{"formula": "P3PaSr2", "sg": "#71", "xc": "r2SCAN+rVV10", "density [g/cm³]": 5.24, "cohesive energy [eV/atom]": 4.96}
{"formula": "YBeSi", "sg": "I41md", "xc": "r²SCAN", "volume [Å³ per atom]": 18}
{"formula": "CdHgS4Zn2", "sg": "#121", "xc": "r2SCAN+rVV10", "energy of formation [eV per atom]": -0.7}
{"formula": "Cu2Y", "sg": "#74", "xc": "PBEsol", "volume [Å³ per atom]": 17, "experiment": "volume 18.07 Å³/atom (diffraction)"}
{"formula": "Ge3N4Na", "sg": "#41", "xc": "r2SCAN+rVV10", "volume [Å³ per atom]": 13}
{"formula": "Li5Ge3Sb", "sg": "Amm2", "xc": "r²SCAN", "volume [Å³ per atom]": 17}
{"formula": "GaIrO6Te", "sg": "#102", "case": "temperature: 300", "xc": "Boltzmann equation in PET-MAD, on a structure that the potential relaxed and DFT didn't", "mean lattice thermal conductivity at 300 K by the Boltzmann equation in a learned potential [W/(m K)]": 16.22, "lattice thermal conductivity in its best direction at 300 K by the Boltzmann equation in a learned potential [W/(m K)]": 17.93, "lattice thermal conductivity in its worst direction at 300 K by the Boltzmann equation in a learned potential [W/(m K)]": 15.36, "ratio of the best direction's lattice thermal conductivity to the worst's at 300 K by the Boltzmann equation in a learned potential": 1.17, "mean lattice thermal conductivity with one isotope of each element at 300 K by the Boltzmann equation in a learned potential [W/(m K)]": 16.38, "mean width of the phonons, as a share of their frequency, at 300 K by the Boltzmann equation in a learned potential [%]": 1.24}
{"formula": "C2TiV", "sg": "#166", "case": "spin-orbit: if heavy", "xc": "r2SCAN with the coupling to phonons", "Sommerfeld coefficient γ in r2SCAN, with any correction for spin-orbit coupling [mJ/(mol K²)]": 5.73}
{"formula": "As2CaO6", "sg": "#162", "case": "temperature: 300", "xc": "r²SCAN", "lattice thermal conductivity in its best direction at 300 K by the Boltzmann equation in r2SCAN [W/(m K)]": 21.72, "mean lattice thermal conductivity with one isotope of each element at 300 K by the Boltzmann equation in r2SCAN [W/(m K)]": 17.23, "share of the heat-carrying phonons' scattering that is by four-phonon collisions at 300 K by the Boltzmann equation in r2SCAN [%]": 3.0, "free path beyond which half of the heat is carried at 300 K by the Boltzmann equation in r2SCAN [nm]": 35.1, "lattice thermal conductivity along a at 300 K by the Boltzmann equation in r2SCAN [W/(m K)]": 21.72, "lattice thermal conductivity along b at 300 K by the Boltzmann equation in r2SCAN [W/(m K)]": 21.72}
{"formula": "Ba6BrNSn2", "sg": "#14", "xc": "r²SCAN", "net moment [μB per atom]": 0.0}
{"formula": "NPbSc2", "sg": "#194", "xc": "PBEsol", "shear modulus [GPa]": 73, "Young's modulus [GPa]": 179}
{"formula": "Na5RhSe8Ti2", "sg": "#12", "xc": "r2SCAN+rVV10", "density [g/cm³]": 4.64, "energy above competing phases [meV/atom]": 74, "cohesive energy [eV/atom]": 3.83}
{"formula": "Mg2SbN", "sg": "P2/m", "xc": "G0W0 from r2SCAN", "lifetime of electrons at 2 eV by G0W0 [fs]": 12.6, "inelastic mean free path of electrons at 2 eV by G0W0 [nm]": 12.5, "inelastic mean free path of electrons at 5 eV by G0W0 [nm]": 2.9, "lifetime of holes at 2 eV by G0W0 [fs]": 14.9, "inelastic mean free path of holes at 2 eV by G0W0 [nm]": 7.2}
{"formula": "Sn4Sb", "sg": "C2/m", "case": "(40-1) surface", "xc": "r²SCAN", "work function [eV]": 4.3}
{"formula": "Hf2S", "sg": "#194", "xc": "r²SCAN", "calculated band gap [eV]": 0.0}
{"formula": "calcite LuBO3", "sg": "R-3c", "xc": "r²SCAN", "electronic permittivity": 3.25, "lowest optical vibration at Γ [cm⁻¹]": 104, "highest vibration at Γ, with the longitudinal shift [cm⁻¹]": 1379}
{"formula": "PbTb5Te5", "sg": "C2/m", "case": "(20-1) surface", "xc": "r2SCAN+rVV10", "surface energy [J/m²]": 0.7}
{"formula": "Mo4Nb3W2", "sg": "#164", "xc": "r²SCAN", "width of the hyperbolic range of photon energy [eV]": 0.00, "chroma C*": 3, "lightness L*": 81, "redness a*": 3, "yellowness b*": -1, "least plasma energy over polarisations [eV]": 6.43}
{"formula": "Mg4S5V", "sg": "#87", "xc": "r2SCAN+rVV10", "volume [Å³ per atom]": 17}
{"formula": "N3OSc3Zr", "sg": "#221", "xc": "PBEsol", "net moment [μB per atom]": 0.0}
{"formula": "SnSr3Te4", "sg": "#221", "xc": "r2SCAN+rVV10", "volume [Å³ per atom]": 36}
{"formula": "CaCr3O4", "sg": "#223", "case": "carriers: holes", "xc": "HSE06", "remark": "without spin-orbit coupling", "hole mass in HSE06, in the lightest direction [mₑ]": 6.86, "hole mass in HSE06, in the heaviest direction [mₑ]": 6.86, "assured density-of-states mass of the holes in HSE06 [mₑ]": 6.95, "complexity factor of the holes in HSE06": 1.5, "assured complexity factor of the holes in HSE06": 0.4, "least vertical distance from the holes' band to the next, near its edge, in HSE06 [eV]": 0.18}
{"formula": "BiCs", "sg": "#19", "case": "temperature: 300", "xc": "r2SCAN+rVV10", "lattice thermal conductivity along c at 300 K by the Boltzmann equation in r2SCAN [W/(m K)]": 0.20}
{"formula": "cubic RuTe2", "xc": "r²SCAN", "volume [Å³ per atom]": 22, "experiment": "volume 21.75 Å³/atom (diffraction)"}